Calculated properties

YPS4 in #82, constrained to the InPS4 lattice
functional: optB88-vdW
calculated minimum direct energy gap: 2.367 eV

BeZnS2 in #115
functional: HSE06
calculated minimum direct energy gap: 4.207 eV

AlBP2 in #156
functional: PBEsol
calculated minimum direct energy gap: 1.228 eV

zinc-blende BP in #216, pressurized to 10 GPa
functional: HSE06@PBE
calculated minimum direct energy gap: 4.422 eV
observed: BP (F-43m): smallest direct gap = 4.25 eV (film, photo- and electroreflectance)

B1 LiF, pressurized to 12 GPa
functional: HSE06
calculated minimum direct energy gap: 12.92 eV
observed: LiF (Fm-3m) at ambient pressure: band gap = 13.7 eV (single crystal, direct)

AlBN2 in #156, -2.4% (10-10) biaxial strain
functional: mBJ
calculated minimum direct energy gap: 6.089 eV

ordered Ge0.5Si0.5C in #187
functional: HSE06@PBE
calculated minimum direct energy gap: 2.308 eV

GaYN2 in P-4m2
functional: HSE06@PBE
calculated minimum direct energy gap: 2.968 eV

TlCl in Fm-3m
functional: GW (G0W0 from PBE)
calculated minimum direct energy gap: 3.961 eV
observed: TlCl (CsCl structure, Pm-3m): smallest direct gap = 3.41 eV (4.2 K, X6+ to X6-)

LiI in Cmcm, on the lattice of InI
functional: PBEsol
calculated minimum direct energy gap: 2.915 eV
observed: unstrained LiI (Fm-3m): band gap = 6.0 eV

cubic BaF2, -1.2% uniaxial deformation along [001]
functional: GLLB-SC
calculated minimum direct energy gap: 12.75 eV
observed: unstrained BaF2 (fluorite, Fm-3m): smallest direct gap = 11.0 eV (single crystal, Γ15-Γ1 interband transition, above exciton peak, reflection spectra)

Ga2AlP2As in #119
functional: HSE06@PBE
calculated minimum direct energy gap: 2.200 eV

zinc-blende CdTe, +1% (001) biaxial strain
functional: mBJ
calculated minimum direct energy gap: 1.729 eV
observed: unstrained CdTe (cubic, F-43m): band gap = 1.44 eV (direct)

NaCl-type BaSe
functional: HSE06@PBE
calculated minimum direct energy gap: 2.949 eV
observed: smallest direct gap = 3.66 eV (NaCl type, single crystal, 2 K, direct gap at X point)

RbO3I in #160
functional: r²SCAN
calculated minimum direct energy gap: 3.183 eV
observed: band gap = 4.0 eV (powder)

wurtzite ZnO in P63mc, +1% biaxial strain in the (0001) plane
functional: PBEsol
calculated minimum direct energy gap: 0.733 eV
observed: unstrained ZnO (P63mc): band gap = 3.37 eV (300 K)

Be2C in #225, -1.5% (001) biaxial strain
functional: GW (G0W0 from PBE)
calculated minimum direct energy gap: 5.224 eV

NaMgAs in #129, +2% (001) biaxial strain
functional: GW (G0W0 from PBE)
calculated minimum direct energy gap: 1.799 eV

GaP in #216, constrained to the GaAs lattice
functional: PBEsol
calculated minimum direct energy gap: 0.837 eV
observed: unstrained GaP (F-43m): smallest direct gap = 2.9 eV (300 K)

CdHgSe2 in P-4m2
functional: r²SCAN+SOC
remark: doubtful: the gap is so narrow that the bands may be crossed or inverted
calculated minimum direct energy gap: 0.079 eV

rock-salt SrS in #225, strained +1.5% in shear between [001] and [110]
functional: GW (G0W0 from PBE)
calculated minimum direct energy gap: 4.365 eV
observed: unstrained SrS (NaCl type, Fm-3m): smallest direct gap = 4.83 eV (single crystal, 2 K, direct gap at X point)

wurtzite MgS
functional: PBEsol
calculated minimum direct energy gap: 3.311 eV

HfSiS4 in #141
functional: PBE0@PBE
calculated minimum direct energy gap: 3.619 eV

MgGeO2 in #166
functional: PBE0@PBE
calculated minimum direct energy gap: 3.141 eV

HT-LiCoO2, -3% (10-10) biaxial strain
functional: WC
calculated minimum direct energy gap: 0.938 eV

ordered Sc0.5In0.5N in #123
functional: r²SCAN
calculated minimum direct energy gap: 1.315 eV

C40 CrSi2
functional: PBE
calculated minimum direct energy gap: 0.512 eV
observed: smallest direct gap = 0.67 eV (optical absorption)

rhombohedral GeTe, -1.2% (0001) biaxial strain
functional: PBEsol
calculated minimum direct energy gap: 0.394 eV

β-NaN3, pressurized to 9 GPa
functional: HSE06@PBE
calculated minimum direct energy gap: 5.430 eV

cubic perovskite CsCaF3, pressurized to 4 GPa
functional: WC
calculated minimum direct energy gap: 7.497 eV

tetragonal BaO2 in #139, -2.4% (001) biaxial strain
functional: PBE0@PBE
calculated minimum direct energy gap: 4.779 eV

zinc-blende ZnSe in F-43m, +0.75% biaxial strain in the (001) plane
functional: HSE06@PBE
calculated minimum direct energy gap: 2.300 eV
observed: unstrained ZnSe (cubic, F-43m): band gap = 2.67 eV (300 K)